Ag5PdAl [P1], at 8 GPa by MACE-MPA-0 (machine-learned potential) => V/N 15.9 Å³/atom
AgAu3O4 [P1] by r2SCAN meta-GGA => DOS near E$_{F}$ (about ±0.4 eV) 0.224 states/eV per atom, E − E(P-1 order, 46% unlike pairs) 2.191 meV atom⁻¹
Sc$_{6}$Ru$_{3}$Au$_{2}$ intermetallic [Immm] by DFT-LDA => DOS near E$_{F}$ (about ±0.4 eV) 0.500 states/eV per atom
Cr$_{2}$NiPt$_{5}$ intermetallic [I4/mmm] by r2SCAN+rVV10 => DOS near E$_{F}$ (about ±0.2 eV) 0.896 states/eV per atom, near-E$_{F}$ spin polarization 32.34 %, maximum atom-resolved spin moment 3.094 Bohr magnetons
Ti$_{4}$B$_{3}$C [Pm-3m] by DFT (PBEsol) => DOS near E$_{F}$ (about ±0.2 eV) 0.499 states/eV per atom, G$_{VRH}$ 114.2 GPa, aggregate Young's modulus Y (VRH) 288.3 GPa, C$_{11}$ 465.2 GPa, C$_{12}$ 70.88 GPa, C$_{44}$ 77.89 GPa
Hf$_{2}$NbSe$_{2}$Te$_{4}$ [P3m1], under biaxial strain of +3% in the (0001) plane by MN12-SX => computed E$_{g}$ 0.00 eV
CoNi$_{3}$Ag$_{2}$ intermetallic [P3m1] by EAM (force field) => lowest ω$_{opt}$(Γ) (< 0 if imaginary) 44.85 1/cm
Rh$_{4}$Ni$_{3}$ intermetallic [Cm], external pressure of 5 GPa by DFT (PBEsol) => DOS near E$_{F}$ (about ±0.2 eV) 1.602 states/eV per atom, near-E$_{F}$ spin polarization -8.98 %, maximum atom-resolved spin moment 0.466 Bohr magnetons
lutetium tungsten nitride LuWN$_{3}$ [C2/m] by DFT (PBEsol) => V/N 13.6 Å³/atom
Mn$_{2}$CoPt$_{2}$Ni intermetallic [P4mm] by MACE-MPA-0 (machine-learned potential) (remark: not the ground state) => formation energy -0.17 eV/atom
calcium palladium silicide CaPdSi [P2$_{1}$/c] by HSE12s => V/N 19.6 Å³/atom
Ge$_{2}$H$_{12}$B$_{2}$N$_{2}$ [P2$_{1}$/c] by HSE06 hybrid DFT (remark: doubtful) => hole effective mass (harmonic mean over directions) 2.594 m₀
FeIr$_{4}$In$_{3}$ intermetallic [P4/mmm] by DFT (PBEsol) => formation energy 0.02 eV/atom
uranium iron selenide UFeSe$_{3}$ [Cmcm] by HSE06 hybrid DFT => computed E$_{g}$ 0.00 eV
bismuth telluride Bi$_{2}$Te$_{3}$ [R-3m], external pressure of 1 GPa by MS-B86bl => V/N 32.1 Å³/atom [experimental value: Bi2Te3 (R-3m) at ambient pressure: volume = 33.95 Å³/atom (diffraction)]
manganese boride MnB [Cmcm], under biaxial strain of +2% in the (001) plane by DFT (PBEsol) => computed E$_{g}$ 0.00 eV [experimental value: unstrained MnB (Pnma): band gap = 0 eV (a metal, no gap)]
PtZr3S6Se2 [R-3m] by HSE06 hybrid DFT => computed direct band gap 1.164 eV
zirconium tin titanium telluride Zr$_{2}$SnTiTe$_{8}$ [C2/m], under biaxial strain of +3% in the (001) plane by rev-vdW-DF2 => V/N 32.1 Å³/atom
Ca3Al3Sn2VO14 [P321] by DFT (PBEsol) => median optical transition energy 6.711 eV
Li$_{5}$HF$_{4}$ [R-3m], under biaxial strain of +4.5% in the (0001) plane by SG4 => V/N 8.7 Å³/atom
tungsten zirconium nitride W$_{2}$Zr$_{3}$N$_{5}$ [P-6m2], at the lattice parameters of W$_{2}$Mo$_{3}$N$_{5}$ by WC => DOS near E$_{F}$ (about ±0.2 eV) 0.221 states/eV per atom
ordered In$_{0.5}$Ga$_{0.5}$Te$_{0.75}$S$_{0.25}$ [Cmmm] by PET-OMAD-S (machine-learned potential) => V/N 27.2 Å³/atom
CaAu4Ag2 [I4/mmm] by HLE17 => DOS near E$_{F}$ (about ±0.2 eV) 0.291 states/eV per atom
SnReS4 [P3m1] by rVV10 => computed E$_{g}$ 0.00 eV